First-principles data

According to r2SCAN, scandium monotelluride (space group P63/mmc) (pressure: 4.5 GPa) has a volume of 24.0 Å³/atom. Measurements on ScTe (P63/mmc) at ambient pressure find a volume of 24.71 Å³/atom (293 K, diffraction).